TiAs (titanium arsenide) in P63/mmc | r²SCAN | K0 127 GPa
Mg5CdO6 in C2/m | r²SCAN | K0 161 GPa
Al1 Cu4 In3 Se8 in P1 | r²SCAN | K0 64 GPa
CaTiF6 (calcium hexafluorotitanate) in Fm-3m | r²SCAN | K0 64 GPa; vs experimental value: bulk modulus = 29 GPa (powder, 295 K, high-pressure X-ray diffraction)
Cr2 N2 Ti1 in C2/m | r²SCAN | K0 184 GPa
C11b niobium disilicide | r²SCAN | K0 180 GPa; vs experimental value: NbSi2 (P6222): bulk modulus = 191.5 GPa (single crystal, resonant ultrasound spectroscopy)
CsSrFe3O6 in P21 | r2SCAN+U | K0 60 GPa
As2 Cu2 Mn2 Te2 Y1 in P-3m1 | r²SCAN | K0 30 GPa
Cu1 Lu1 O3 in Pbcm | r2SCAN+U | K0 153 GPa
Al1 Ba1 Ir1 in P4/nmm | r²SCAN | K0 28 GPa
antiperovskite Mn3RhN in Pm-3m | r²SCAN | K0 158 GPa
C5 Mn1 Ti4 in I4/m | r²SCAN | K0 252 GPa